Simulation summary

formula  space group  case  functional  remark  top optical phonon [cm-1]  measured
Si  No. 206  under an applied pressure of 1.5 GPa  DFT-PBEsol  without LO-TO splitting  479  Si (diamond, Fd-3m) at ambient pressure: highest zone-centre phonon 519.5 cm⁻¹ (Raman)
ZnSiN2  P-6m2  -  vdW-DF  without LO-TO splitting  689  -
ZnMgO2  No. 115  (100)-plane biaxial strain: -1.2%  PET-MAD-S 1.6+D3(BJ) (machine-learned potential)  without LO-TO splitting  570  -
L10 ZnNi  No. 123  uniaxial strain ε = -1% along [110]  optB88-vdW  without LO-TO splitting  257  -
wurtzite ZnO  -  -  DFT-PBE  without LO-TO splitting  511  highest zone-centre phonon 551.7 cm⁻¹ (single crystal, 10 K, inelastic neutron scattering)
InAg  No. 187  uniaxial strain ε = +2.25% along [11-20]  RPBE  without LO-TO splitting  137  -
CoPt3Si4  No. 6  -  PET-OMat-S (machine-learned potential)  without LO-TO splitting  442  -
AlPb3  No. 187  -  SevenNet-l3i5 (machine-learned potential)  without LO-TO splitting  184  -
GaInN2  No. 156  uniaxial strain ε = -4.5% along [1-100]  DFT-PBE  without LO-TO splitting  632  -
Sn2CuAu  No. 164  -  DFT-PBE  without LO-TO splitting  193  -
ScGa2Y3N6  C2/m  -  SevenNet-0 (machine-learned potential)  without LO-TO splitting  585  -
Ti3ZrSi4  No. 47  -  PET-MAD-S 1.6 (machine-learned potential)  without LO-TO splitting  387  -
BiNaCl4  -  atomically thin sheet  PET-OMat-S (machine-learned potential)  without LO-TO splitting  236  -
AlGaSeS  No. 156  -  PBE+D3(BJ)  without LO-TO splitting  474  -
AsSb3Se2Te4  No. 160  -  PET-OMat-S+D3(BJ) (machine-learned potential)  without LO-TO splitting  192  -
PtPdCo2  No. 11  -  MACE-MPA-0 (machine-learned potential)  without LO-TO splitting  228  -
InS  -  sheet  PET-OMAD-S (machine-learned potential)  without LO-TO splitting  288  -
rutile SnO2  -  uniaxial strain ε = +2% along [001]  SevenNet-l3i5+D3(BJ) (machine-learned potential)  without LO-TO splitting  740  unstrained SnO2 (rutile, P42/mnm): highest zone-centre phonon 776 cm⁻¹ (B2g Raman)
YPtBi  F-43m  -4.5% biaxial strain in the (111) plane, other dimensions held  PET-OMat-S (machine-learned potential)  without LO-TO splitting  186  -
rock-salt PbSe  -  -  MS2  without LO-TO splitting  46  zone-centre TO phonon 44 cm⁻¹ (300 K)
Al4P2AsSb  No. 8  -  MACE-MPA-0 (machine-learned potential)  without LO-TO splitting  402  -
NaCl-type HfC  -  (001)-plane biaxial strain: -1%  RPBE  without LO-TO splitting  452  -
CaSrF4  No. 166  (0001)-plane biaxial strain: -1.5%  DFT-PBEsol  without LO-TO splitting  325  -
ZnMg2O3  No. 164  uniaxial strain ε = -0.8% along [0001]  DFT-PBEsol  without LO-TO splitting  613  -